## Al2Se3 (space group I41md)
LDA results
volume: 26 Å³/atom
expt.: Al2Se3 (Cc): volume 24.63 Å³/atom (diffraction)

## HgZn3STe3 (space group R3m)
Stillinger-Weber (force field) results
volume: 27 Å³/atom

## Li2SOH2 (space group #31)
HSE06 results
volume: 11 Å³/atom

## GaAl3As2PSb (space group #8)
LDA results
volume: 23 Å³/atom

## Ba2SrO3 (space group Cmcm), at 3 GPa
rigid-ion Morse (force field) results
volume: 19 Å³/atom

## InAl3Sb4 (space group Pmm2)
r²SCAN results
volume: 31 Å³/atom

## Zn2SiO4-III (space group Pnma), +0.5% biaxial strain in the (010) plane
r²SCAN results
volume: 12 Å³/atom
expt.: unstrained Zn2SiO4 (R-3): volume 12.42 Å³/atom (diffraction)

## YScSi2 (space group #38)
SevenNet-0 (machine-learned potential) results
volume: 20 Å³/atom

## CaMgLaAg (space group #216)
PBEsol results
volume: 27 Å³/atom

## HgPb3Se3Te (space group #160)
B1WC results
volume: 30 Å³/atom

## AgLi2LaP2 (space group #164), [0001] axis strained uniaxially by -3%
PBEsol+D3(BJ) results
volume: 16 Å³/atom

## LiHgBr3 (space group #12), -1% equibiaxial strain in (001)
r²SCAN+D3(BJ) results
volume: 29 Å³/atom

## TiMo (space group #65)
LDA results
volume: 15 Å³/atom

## monoclinic V6C5 (space group #12)
r²SCAN+SOC results
volume: 10 Å³/atom
expt.: V6C5 (P3112): volume 9.79 Å³/atom (diffraction)

## CaPb2SnTe4 (space group #10)
PBEsol results
volume: 32 Å³/atom

## CV2 (space group #164)
r²SCAN results
volume: 11 Å³/atom
expt.: CV2 (Pbcn): volume 10.99 Å³/atom (diffraction)

## rutile MoO2 (space group P42/mnm)
HSE06 results
volume: 11 Å³/atom
expt.: volume 11.02 Å³/atom (diffraction)

## Ba2TlTaO6 (space group Fm-3m), +0.8% uniaxial strain along [001]
PET-OMat-S (machine-learned potential) results
volume: 16 Å³/atom

## Zn2In (space group Cmcm)
vdW-DF3-opt1 results
volume: 18 Å³/atom

## Co2C (space group #58), [100] axis strained uniaxially by -1.2%
OFR2 results
volume: 9 Å³/atom
expt.: unstrained Co2C (Pnnm): volume 9.38 Å³/atom (diffraction)

## Hf4ZnC2P (space group #187)
MS0 results
volume: 16 Å³/atom

## TlPN2 (space group Fd-3m)
rVV10 results
volume: 14 Å³/atom

## Ti4Pt4Ge3Si (space group #25)
PBEsol results
volume: 17 Å³/atom

## Bi2O2Te (space group #139), +1.6% equibiaxial strain in (001)
r²SCAN results
volume: 21 Å³/atom

## YBiO2F2 (space group #115)
r²SCAN results
volume: 14 Å³/atom

## InGaO3 (space group #36), [100] axis strained uniaxially by +1.5%
MACE-MPA-0+D3(BJ) (machine-learned potential) results
volume: 13 Å³/atom
expt.: unstrained InGaO3 (P63/mmc): volume 11.42 Å³/atom (diffraction)

## Cu2TlBSe4 (space group #82)
r²SCAN results
volume: 21 Å³/atom

## Zr3AgZn2 (space group #123), -0.8% equibiaxial strain in (001)
r²SCAN results
volume: 19 Å³/atom

## ordered PbGe0.5Sn0.5 (space group #115)
r²SCAN+rVV10 results
volume: 35 Å³/atom

## BaTe (space group #221)
PET-MAD-S 1.6 (machine-learned potential) results
volume: 38 Å³/atom
expt.: BaTe (Fm-3m): volume 42.62 Å³/atom (diffraction)

## Nb3In (space group #223), +1% equibiaxial strain in (110)
HSE06 results
volume: 19 Å³/atom
expt.: unstrained Nb3In (Pm-3n): volume 18.64 Å³/atom (diffraction)

## Na2AlGaSe4 (space group #121)
vdW-DF-C09 results
volume: 22 Å³/atom